BaEr2ZnO5 (space group Pnma) was studied in HSE06+D3 (remark: 4f levels left out), where its calculated band gap Eg equals 4.8 eV.
Within HSE06+D3, WCl4 (space group C2/m) is found to have a calculated band gap Eg of 1.1 eV.
berndtite (SnS2) (space group P-3m1) (using the r2SCAN-rVV10 relaxed structure) was studied in QSGW, where its calculated band gap Eg equals 3.0 eV. In experiments on it, the band gap is 2.28 eV (single crystal, XPS and inverse photoemission).
Within r²SCAN+D3, SbSBr (space group Pnma) is found to have a calculated band gap Eg of 2.0 eV. Experiment gives SbSBr (Pnma) an optical gap of 2.2 eV (approximate, light absorption).
PdSe (space group P42/mbc) (geometry optimized with r2SCAN) was studied in G₀W₀@HSE06, where its calculated band gap Eg equals 1.0 eV. Measurements on PdSe (B34, P42/m) find a band gap of 0.2 eV (polycrystal, thermal gap, n-type).
KH3Se2O6 (space group Pbcn) was studied in r²SCAN+D4, where its calculated band gap Eg equals 5.1 eV. Experimentally, it has an optical gap of 4.88 eV (single crystal, 293 K, optical absorption edge).
NaInO2 (space group R-3m) (geometry optimized with r2SCAN) was studied in HSE06, where its calculated band gap Eg equals 3.6 eV. Measurements on NaInO2 (R-3m) find a band gap of 3.9 eV (rhombohedral delafossite, powder, diffuse reflectance spectroscopy).
Within HSE06+D3, Zn3As2 (space group P42/nmc) is found to have a calculated band gap Eg of 0.6 eV. In the lab, Zn3As2 (α) shows a band gap of 0.93 eV (298 K).
Within r²SCANh, Ga4SnSe7 (space group Pc) (on the r2SCAN+rVV10 structure) is found to have a calculated band gap Eg of 2.7 eV. As measured, Ga4SnSe7 (Pc) has a band gap of 2.55 eV.
Tl6SeI4 (space group P4/mnc) was studied in r²SCAN0, where its calculated band gap Eg equals 3.0 eV. In the lab, it shows a band gap of 1.86 eV (tetragonal, direct).
AgAsSe2 (space group R-3m) was studied in r²SCAN+D3, where its calculated band gap Eg equals 0.1 eV. In experiments on AgAsSe2 (rocksalt (B1), Fm-3m), the band gap is 0.9 eV.
Within HSE06+D3, 3R-ZrCl2 is found to have a calculated band gap Eg of 1.4 eV.
α-As2Te3 was studied in r²SCAN, corrected for spin-orbit coupling, where its calculated band gap Eg equals 0.5 eV. When it is measured, the band gap is 1.0 eV (298 K).
Ba3MgTa2O9 (space group P-3m1) (on the r2SCAN structure) was studied in G₀W₀@r²SCAN, where its calculated band gap Eg equals 5.4 eV.
CsAg5Te3 (space group P42/mnm) (using the r2SCAN-rVV10 relaxed structure) was studied in G₀W₀@HSE06, where its calculated band gap Eg equals 0.7 eV.
half-Heusler ZrNiSn (space group F-43m) was studied in PBE0, where its calculated band gap Eg equals 1.2 eV. Measurements on ZrNiSn (F-43m) find a band gap of 0.46 eV (activation of high-temperature resistivity).
Within vdW-DF2, K3SmAs2S8 (space group C2/c) (remark: 4f levels left out) is found to have a calculated band gap Eg of 1.2 eV. In the lab, it shows a band gap of 2.2 eV (UV/vis/NIR spectroscopy).
spinel CdIn2S4 was studied in r2SCAN, where its calculated band gap Eg equals 1.8 eV. In the lab, CdIn2S4 (Fd-3m) shows a band gap of 2.3 eV (spinel).
Within GLLB-SC, orthorhombic PdSe2 (using the r2SCAN-rVV10 relaxed structure) is found to have a calculated band gap Eg of 0.1 eV. In experiments on PdSe2 (Pbca), the band gap is 0.5 eV (layered pentagonal, optical transmission and reflection).
Within PBE0, scheelite-type CaMoO4 (space group I41/a) is found to have a calculated band gap Eg of 5.8 eV. Measurements on it find a band gap of 3.79 eV (tetragonal scheelite, powder, UV-vis diffuse reflectance).
Within r²SCANh, LaSbS2Br2 (space group P21/c) is found to have a calculated band gap Eg of 3.1 eV.
CsSbSe2 (space group P21/c) was studied in r²SCAN+rVV10, corrected for spin-orbit coupling, where its calculated band gap Eg equals 1.5 eV.
TlAsSe2 (space group P21/c) (on the r2SCAN+rVV10 structure) was studied in HSE06, where its calculated band gap Eg equals 1.5 eV.
Within HSE06, orthorhombic LaFeO3 (space group Pnma) (based on the r²SCAN + U crystal structure) is found to have a calculated band gap Eg of 3.6 eV.
Within PBEsol+DMFT at 600 K, paramagnetic, VOCl (space group Pmmn) (using the Hubbard-U-corrected r2SCAN-rVV10 structure) is found to have a calculated band gap Eg of 1.3 eV. When it is measured, the band gap is 2.0 eV (orthorhombic layered oxyhalide (FeOCl type), optical absorption).
beta-Ga2Se3 (space group Cc) was studied in HSE06, where its calculated band gap Eg equals 2.1 eV. When it is measured, the band gap is 1.98 eV (β, 300 K, indirect, optical absorption).
CuFeSe2 (space group P-42m) (geometry optimized with r2SCAN) was studied in LC-ωPBE, where its calculated band gap Eg equals 5.7 eV.
Within HSE06 with spin-orbit coupling, K2CuGa3Se6 (space group C2/c) (using the r2SCAN-rVV10 relaxed structure) is found to have a calculated band gap Eg of 2.3 eV.
double perovskite Cs2TlAgBr6 was studied in HSE06+D3, where its calculated band gap Eg equals 0.0 eV. Experiment gives it a band gap of 0.95 eV.
Cs2Hg3I8 (space group Cm) was studied in r²SCAN0, where its calculated band gap Eg equals 3.7 eV.
Within HSE06, InP (using the r2SCAN-rVV10 relaxed structure) is found to have a calculated band gap Eg of 1.4 eV. As measured, it has a band gap of 1.35 eV (cubic (-43m)).
Within LAK, Na2ZnGe2S6 (space group Cc) (on the r2SCAN structure) is found to have a calculated band gap Eg of 3.0 eV. When Na2ZnGe2S6 (Cc) is measured, the band gap is 3.25 eV.